DFT results

formula & symmetry & case & method & remark & result & experimental value \\
\hline
O3 Pb1 Zr1 & #38 & ε$_{biax}$ = -2% in the (001) plane & vdW-DF & - & effective mass of electrons 0.38 m_0 & - \\
m-Ni$_{4}$B$_{3}$ & - & - & DFT-PBEsol & - & volume 8.3 Å^3/atom & volume 8.52 Å³/atom (diffraction) \\
ZnInAlO4 & Imma & -1.5% uniaxial strain along [010] & PET-OMat-S (machine-learned potential) & - & volume 11.4 Å^3/atom & - \\
Mg2Zn2Se3Te & Cm & - & DFT-PBE & without LO-TO splitting & maximum zone-center phonon frequency (no LO-TO splitting) 289 cm^-1 & - \\
body-centered cubic Ta & - & ε$_{biax}$ = +1% in the (001) plane & RPBE & - & density of electronic states g(E) within roughly 0.2 eV on either side of the Fermi level 1.375 states/eV per atom; average Fermi velocity 5.717 10⁵ m/s; strain energy per atom 2.779 meV atom⁻¹; avg. in-plane stress (+ = tension) 2.095 GPa & - \\
Al2 C4 Nb3 Ti3 & #164 & ε$_{biax}$ = -1.5% in the (10$\bar{1}$0) plane & DFT-PBE & - & volume 12.9 Å^3/atom & - \\
AgNiRhF6 & P42nm & - & PBE+U & - & magnetic moment 0.22 μB per atom & - \\
La1 P2 Ru2 & #139 & - & DFT-PBE & - & ρλ along the c-axis 8.718 10⁻¹⁶ Ω m² & - \\
F3 Fe1 K1 & #123 & - & DFT (LDA) & - & magnetic moment 0.00 μB per atom & - \\
Ni3Sn2Sb2 & Cm & - & AM05 & doubtful: it includes the strain energy of another functional's geometry & ΔE$_{f}$ -0.27 eV/atom & - \\
BeAu2SiC2 & P-6m2 & - & rev-vdW-DF2 & - & density 9.536 g/cm^3; average nearest-neighbor distance 2.077 Å; lattice parameter a 3.059 Å; c lattice constant 9.776 Å; average distance from the Au site to its 6 nearest neighbors 2.699 Å & - \\
ordered Mg$_{0.25}$Cd$_{0.75}$O & #156 & +0.5% axial strain in the [0001] direction & PET-OMAD-S (machine-learned potential) & - & volume 15.1 Å^3/atom & - \\
ordered MnNi$_{2}$In$_{0.5}$Ga$_{0.5}$ & #166 & -3.6% axial strain in the [1$\bar{1}$00] direction & PET-OMat-S (machine-learned potential) & - & strain energy per atom 3.507 meV atom⁻¹; σ (uniaxial, tension positive) -3.421 GPa & - \\
ordered Sn$_{0.125}$Si$_{0.375}$Ge$_{0.5}$ & #215 & - & GFN1-xTB (tight binding) & - & lowest ω$_{opt}$(Γ) (< 0 if imaginary) 52.36 cm^-1 & - \\
Hf2 Ni3 Si4 & #64 & ε$_{biax}$ = +3% in the (001) plane & DFT-PBE & - & density of electronic states g(E) within roughly 0.4 eV on either side of the Fermi level 0.433 states/eV per atom; strain energy per atom 22.32 meV atom⁻¹; avg. in-plane stress (+ = tension) 8.342 GPa & - \\
O6 Sr2 Te1 Zn1 & #87 & - & MACE-MPA-0 (machine-learned potential) & - & lowest ω$_{opt}$(Γ) (< 0 if imaginary) -50.26 cm^-1 & - \\
O3-NaCoO2 & R-3m & -4.5% uniaxial strain along [0001] & DFT-PBEsol & - & volume 9.0 Å^3/atom & - \\
Ag2 Cu1 Sn1 & #31 & external pressure of 5 GPa & DFT-PBEsol & - & largest Sn–ligand distance in the first coordination shell 2.930 Å; relative volume variation -4.037 % & - \\
Mo3 Nb1 Se8 & #25 & -3% axial strain in the [001] direction & PBE+D3(BJ) & - & density of electronic states g(E) within roughly 0.4 eV on either side of the Fermi level 0.293 states/eV per atom; strain energy per atom 9.817 meV atom⁻¹; σ (uniaxial, tension positive) -5.194 GPa & - \\
Ge3 O9 Sb2 & - & freestanding sheet, +0.5% in-plane uniaxial strain perpendicular to the shortest lattice vector & DFT (LDA) & - & valence band maximum below the vacuum level 6.63 eV & - \\
As1 In6 P5 & #21 & ε$_{biax}$ = -2.4% in the (001) plane & r²SCAN+D3(BJ) & - & theoretical smallest direct gap 0.900 eV & - \\
O2 Si1 & #141 & - & rev-vdW-DF2 & - & volume 8.8 Å^3/atom & O2 Si1 (P3221): volume 12.57 Å³/atom (diffraction) \\
Ir1 Pt1 Si2 & #31 & +0.5% axial strain in the [100] direction & PET-OMAD-S (machine-learned potential) & - & volume 14.5 Å^3/atom & - \\
O5 Sn2 W1 & #12 & at the lattice parameters of Pb$_{2}$WO$_{5}$ & DFT-r2SCAN & - & theoretical smallest direct gap 2.966 eV & - \\